- zincblende zinc selenide in F-43m: PET-OMAD-S (machine-learned potential) K0 62 GPa; vs observed: bulk modulus 62.4 GPa
- nickeline (nickel arsenide): GGA-PBEsol elastic constant C33 241.0 GPa, elastic constant C44 64.11 GPa, ν_VRH 0.346, aggregate compressional wave velocity VP 5.295 km s⁻¹, vt (polycrystal) 2.568 km s⁻¹, elastic-constant Debye temperature TD 357.4 K